Within PBEsol, TaP4 [C2/c] is found to have a calculated band gap of 0.00 eV.
The (001) surface of MnP-type VAs [Pnma] (9.4 Å film) was studied in PBE, where its calculated band gap equals 0.00 eV. When bulk VAs (Pnma) is measured, the band gap is 0 eV (metallic, no gap).
As1 Li1 Se2 [C2/m] was studied in HSE06@PBE, where its calculated band gap equals 0.28 eV. Experimentally, As1 Li1 Se2 (Cc) has an optical gap of 1.06 eV (at an unstated temperature).
3C-silicon carbide was studied in GLLB-SC, where its calculated band gap equals 2.50 eV. In the lab, it shows a band gap of 2.3 eV.
Within HSE06, Ge2 S5 Sb1 Sc1 [P3m1] is found to have a calculated band gap of 1.08 eV.
The (100) surface of InGaTe5 [I-4] (7.9 Å film) was studied in HSE06@PBE, where its calculated band gap equals 1.88 eV.
ZrO2 [P42/nmc] was studied in RPBE, where its calculated band gap equals 3.93 eV. In experiments on it, the band gap is 5.8 eV (tetragonal).
The (001) surface plane of H1 Li4 P1 [I4_1/a] (6.0 Å film) was studied in r2SCAN, where its calculated band gap equals 1.97 eV.
The (10-11) surface of Al3Ni2 [R-3m] (4.7 Å film) was studied in PBEsol, where its calculated band gap equals 0.00 eV.
Within PBE, ZrS2 [P21/c] is found to have a calculated band gap of 0.66 eV. As measured, ZrS2 (1T octahedral layered, P-3m1) has a band gap of 1.68 eV.
Within PBEsol, the (001) surface of W2Mo5 [C2/m] (5.2 Å film) is found to have a calculated band gap of 0.00 eV.
Within PBE, Al1 As3 B1 Ga1 [P3m1] is found to have a calculated band gap of 0.16 eV.
The (100) surface of Ga2Al3PAs4 [I-4m2] (8.0 Å film) was studied in PBE, where its calculated band gap equals 1.08 eV.
The (10-10) surface plane of hexagonal close-packed ruthenium (11.7 Å film) was studied in PBE+rVV10L, where its calculated band gap equals 0.00 eV. Measurements on bulk Ru (P63/mmc) find a band gap of 0 eV (a metal, no gap).
InGaAlN3 [P21] was studied in HSE06@PBE, where its calculated band gap equals 2.86 eV.
The (11-20) surface plane of Ge1 Si3 [R3m] (5.8 Å film, hydrogen-capped) was studied in HSE06@PBE, where its calculated band gap equals 2.14 eV.